First-principles data

PdSeS [P2_12_12_1] was studied in r2SCAN's bands fitted to HSE06's (with spin-orbit coupling), where its input bandgap (HSE06+SOC) equals 0.83 eV. Pr2Zn7Al [P-4m2] was studied in DFT (r2SCAN), where its atomic volume equals 19 Å^3/atom. Within DFT (r2SCAN), Mg2GeS4 (211) [I-4] is found to have a surface energy of 0.7 J m-2. Within DFT (r2SCAN), MgB2O4 [Pbcn] is found to have an electronic part of the relative permittivity at the r²SCAN level of 2.66. Within DFT (r2SCAN), cesium chromate (Cs2CrO4) [Pnma] is found to have an enthalpy of formation of -2.2 eV/atom. In the lab, it shows a formation enthalpy of -341.57 kcal/mol (298 K). rubidium fluorosulfite (RbSO2F) [P2_1/m] was studied in BSE on r2SCAN, where its linear dichroism in F K-edge XAS equals 6.19 Mb and its Bethe-Salpeter exciton binding energy E_b of the first F 1s absorption peak equals 4.6 eV. zircon-type terbium arsenate (100) was studied in DFT (r2SCAN), where its surface energy equals 0.7 J m-2. Within hybrid DFT (HSE06), Mg3MnTe4 [I-42m] is found to have a calculated band gap of 3.2 eV. Zn2Ge3O8 [P4_332] was studied in derived from AMSET without the carriers' screening of phonons (r2SCAN's bands fitted to HSE06's, with spin-orbit coupling), and from the phonons' Boltzmann equation (r2SCAN), where its peak n-type ZT at 900 K with the lattice thermal conductivity scaled from 300 K equals 0.062. SmFe4Al8 [I4/mmm] was studied in DFT (r2SCAN) (remark: 4f moments left out; the magnetic order is undecided), where its net magnetic moment μ equals 0.6 μB per atom. CaMgGeO4 [Pnma] was studied in hybrid DFT (HSE06), where its calculated band gap equals 5.6 eV. Ca3Bi2Te6 (0001) [R-3m] was studied in DFT (r2SCAN), where its E_vac − E_VBM equals 5.8 eV. α-germanium selenide was studied in optB86b-vdW, where its atomic volume equals 23 Å^3/atom. As measured, it has a volume of 22.57 Å³/atom (diffraction). VFe3Al2 (11-22) [P-3m1] was studied in DFT (r2SCAN), where its WF equals 4.2 eV. Within hybrid DFT (HSE06), AgCd2AlS4 [I-42m] is found to have a calculated band gap of 2.5 eV. LaCoN3 [C2/m] was studied in AMSET without the carriers' screening of phonons (r2SCAN's bands fitted to HSE06's, with spin-orbit coupling), where its AMSET electron drift mobility at T = 900 K equals 4 cm²/(V s), its AMSET power factor at 900 K and optimal electron doping equals 11.4 μW/(cm K²), its n-type Seebeck coefficient S (10¹⁹ cm⁻³, 900 K, AMSET) equals -541 μV K⁻¹, its peak n-type ZT at 900 K with an assumed lattice thermal conductivity equals 0.78, its electron drift mobility along the second-best axis at T = 900 K from AMSET equals 4 cm²/(V s) and its polar optical phonon scattering rate of electrons in the pure crystal at 900 K equals 321.1 per ps. SrRh2As2 [I4/mmm] was studied in DFT (r2SCAN), where its D_calc equals 7.38 g/cm3, its E_compound − E_competing phases equals 8 meV/atom, its E_coh equals 4.57 eV/atom and its DOS at the Fermi level equals 0.60 per eV per atom. Within DFT (r2SCAN), Hf3CSb [Cmcm] is found to have an enthalpy of formation of -0.8 eV/atom. Ba(BF4)F [Pmn2_1] was studied in r2SCAN, harmonic, where its lowest zone-centre optical mode frequency calculated with r2SCAN (negative if imaginary) equals -16 cm^-1, its r2SCAN maximum zone-center phonon frequency without the nonanalytic correction equals 1167 cm^-1, its lowest cell-doubling phonon frequency (r2SCAN, negative if imaginary) equals 18 cm^-1 and its highest frequency in the r²SCAN phonon dispersion equals 1246 cm^-1. Within DFT (PBEsol), Mn3CoSi [P2_13] (remark: the magnetic order is undecided) is found to have a net magnetic moment μ of 0.2 μB per atom. SrCaCoN2 [C2/m] was studied in hybrid DFT (HSE06), where its calculated minimum direct band gap equals 1.99 eV. LaGe [Pnma] was studied in DFT (PBEsol), where its enthalpy of formation equals -0.9 eV/atom. Within r2SCAN+rVV10, Cr2VTe4 [C2/m] is found to have a width of the hyperbolic energy window of 0.00 eV, a chroma √(a*² + b*²) of 4, a lightness L* of 65, an a* value of 3, a CIE 1976 colour parameter b* of -3 and a plasma energy (minimum over polarisation directions) of 1.29 eV. Within DFT (r2SCAN), Co3Pt8 [C2/m] is found to have a max. atomic moment of 2.29 Bohr magnetons, a spontaneous magnetization of 0.66 T, a magnitude of the spin polarisation P at the Fermi energy of 37 % and a FM stabilisation energy against the most favourable competing order of 8 meV per magnetic atom.